According to PET-OMat-S (machine-learned potential), Y4As2S3 (P-6m2) has a mean atomic volume of 25.8 Å3/atom.
According to PET-OMat-S (machine-learned potential), Zr3Si3N8 (R-3m) has a mean atomic volume of 11.1 Å3/atom.
At the DFT (r2SCAN) level, Mg2ZnAs2P4 (P-42m) shows a mean atomic volume of 21.7 Å3/atom.
According to MACE-MPA-0 (machine-learned potential), Na4ZrSnSe6 (P1) has a mean atomic volume of 26.2 Å3/atom.
According to DFT (PBE), Ga2AlAs2Sb (Cm) has a mean atomic volume of 25.7 Å3/atom.
According to DFT (PBE), Hf3Sb (P63/mmc) has a mean atomic volume of 21.6 Å3/atom.
At the DFT (PBEsol) level, TaNb2WO8 (P-1) shows a mean atomic volume of 11.5 Å3/atom.
According to DFT (PBEsol), vanadium dioxide(R) has a mean atomic volume of 9.6 Å3/atom. In the lab, it shows a volume of 9.77 Å³/atom (diffraction).
According to MACE-MPA-0 (machine-learned potential), Ga2NP (P3m1) has a mean atomic volume of 16.1 Å3/atom.
According to DFT (LDA), NbW3C4 (Pm-3m) has a mean atomic volume of 10.3 Å3/atom.
According to PET-OMAD-S (machine-learned potential), TaNb2C3 (P-3m1) has a mean atomic volume of 11.0 Å3/atom.
According to PET-OMAD-S (machine-learned potential), Ta2Nb2C3N (Cmm2) has a mean atomic volume of 11.1 Å3/atom.
At the PET-MAD-S 1.6+D3(BJ) (machine-learned potential) level, SrHfO3 (Pnma) shows a mean atomic volume of 13.5 Å3/atom.
At the DFT (PBEsol) level, ordered Si0.5Ge0.5O2 (C2221) shows a mean atomic volume of 14.6 Å3/atom.
At the DFT (PBEsol) level, LuAP (R3c) shows a mean atomic volume of 9.9 Å3/atom.
According to MACE-MPA-0+D3(BJ) (machine-learned potential), lanthanum yttrium oxide (P3m1) has a mean atomic volume of 14.9 Å3/atom.